| formula | space group | method | calculated band gap [eV] | lab value |
|---|---|---|---|---|
| In₂IrO₆ | P4₂/mnm, No. 136 | HSE06 | 1.19 | - |
| V₂W₅Mo | Pbam, No. 55 | r²SCAN | 0.00 | - |
| K₄TlCl₅ | I4/m, No. 87 | r2SCAN+rVV10 | 4.44 | - |
| BaZnTeO₅ | C2/c, No. 15 | HSE06 | 3.32 | - |
| Hf2TiNi4As4 | Pm | HSE06 | 0.00 | - |
| FrSbBrF3 | P-1 | HSE06 | 4.86 | - |
| La₂Pt₄BiSb₃ | P4̄m2, No. 115 | HSE06 | 0.00 | - |
| C₁₄H₈CuF₄O₅ | P1̄, No. 2 | HSE06 | 3.55 | - |
| C₉H₈CuN₄O₃ | P1̄, No. 2 | HSE06 | 3.30 | - |
| TaVRu₂Sb₂ | Pm, No. 6 | HSE06 | 1.14 | - |
| AgInTe₂ | R3m, No. 160 | HSE06 | 0.00 | AgInTe2 (I-42d): band gap 0.96 eV |
| YPS₄ | P1̄, No. 2 | HSE06 | 3.05 | - |